Computed values

When WNbAlN3 in P-62c is calculated with PET-OMAD-S (machine-learned potential), the mean atomic volume is 11 Å³ per atom. We ran PBE on Hg2STe in P-4m2 (-1% biaxial strain in the (001) plane) and found that its mean atomic volume is 32 Å³ per atom. When InB₇N₈ in Cmm2 is calculated with optB86b-vdW (remark: doubtful), the harmonic average of the effective mass of holes over crystal directions is 0.693 m_e. We ran PET-MAD-S 1.6 (machine-learned potential) on Ir₃RuO₈ in C2/m (+1.5% shear, axes [001] and [100]) and found that its ΔE vs. the undeformed cell is 1.699 meV atom⁻¹ and its τ_shear is 3.390 GPa. When CuTaO3 in Cmcm is calculated with PBE, the calculated energy band gap is 1.6 eV. Experimentally, CuTaO3 (R-3c) has a band gap of 2.23 eV (powder, diffuse reflectance). We ran PBE on Pt₂GePb in Pmn2₁ and found that its mean atomic volume is 19 Å³ per atom. When NaHS in P2₁/m (+1.8% shear, axes [001] and [010]) is calculated with LDA (remark: without LO-TO splitting), the highest phonon wavenumber at q = 0 (without LO–TO splitting) is 2377 cm-1. When As₄N₃F₃ in C2/m is calculated with SevenNet-0 (machine-learned potential) (remark: without LO-TO splitting), the highest phonon wavenumber at q = 0 (without LO–TO splitting) is 683 cm-1. We ran MACE-MPA-0 (machine-learned potential) on HgCd₅S₃Se₃ in P3m1 and found that its lowest q = 0 optical phonon frequency ν_opt (minus sign if imaginary) is 18.62 cm-1. We ran PET-OMat-S (machine-learned potential) on Bi₂SbSe₃ in P3m1 (remark: doubtful: it includes the strain energy of another functional's geometry) and found that its ΔHf is -0.2 eV/atom. We ran PBE0@PBE on CdS in P6₃mc and found that its calculated minimum direct band gap is 2.626 eV. In experiments on CdS (zincblende, F-43m), the band gap is 2.53 eV. When ScInGa2O6 in P3m1 (+1% biaxial strain in the (0001) plane) is calculated with PBE, the electron band mass is 0.23 m_e.